{"compound": "RbVOCl4", "space_group": "C2", "method": "PBEsol", "remark": "doubtful", "lattice constant b [Å]": 4.762}
{"compound": "TeSeO4", "space_group": "Pmc21", "method": "r2SCAN+D3(BJ)", "remark": "doubtful", "lattice constant b [Å]": 4.294, "lattice constant c [Å]": 7.888}
{"compound": "K2SeSO8", "space_group": "P1", "method": "r²SCAN", "remark": "doubtful: two programs disagree under PBEsol", "lattice constant b [Å]": 5.769}
{"compound": "TlPF4", "space_group": "C2", "method": "r²SCAN", "lattice constant b [Å]": 4.807, "lattice constant c [Å]": 6.049, "density [g/cm³]": 4.749, "mean distance to the nearest neighbour [Å]": 1.886, "mean distance from P to its 4 nearest neighbours [Å]": 1.702}
{"compound": "ordered CdBr1.5Cl1.5", "space_group": "C2", "system": "at p = 1 GPa", "method": "PBEsol", "remark": "doubtful", "lattice constant b [Å]": 6.373}
{"compound": "H2HgF4", "space_group": "C2/m", "system": "at p = 6 GPa", "method": "HSE06+D3", "remark": "doubtful: two programs disagree under rVV10", "lattice constant b [Å]": 4.101, "lattice constant c [Å]": 3.704, "mean distance to the nearest neighbour [Å]": 1.269, "shortest distance from Hg to its first shell of neighbours [Å]": 2.236, "longest distance from Hg to its first shell of neighbours [Å]": 2.236, "change in volume [%]": -15.01}
{"compound": "mercuric molybdate", "space_group": "C2/c", "system": "ε_[100] = +0.8%, uniaxial", "method": "r²SCAN", "lattice constant b [Å]": 6.091, "lattice constant c [Å]": 5.130, "density [g/cm³]": 7.255, "mean distance to the nearest neighbour [Å]": 1.848, "shortest distance from O to its first shell of neighbours [Å]": 1.722, "longest distance from O to its first shell of neighbours [Å]": 2.395, "lab value": "HgMoO4 (C2/c): a = 11.282, b = 6.055, c = 5.154 Å (structure determination, on the paper's own axes)"}
{"compound": "Li2SiS3", "space_group": "Cmc21", "system": "at p = 6 GPa", "method": "r²SCAN", "remark": "doubtful: two programs disagree under PBEsol", "lattice constant b [Å]": 6.473, "lab value": "Li2SiS3 (Cmc21): a = 11.664, b = 6.735, c = 5.926 Å (300 K, powder X-ray diffraction, on the paper's own axes)"}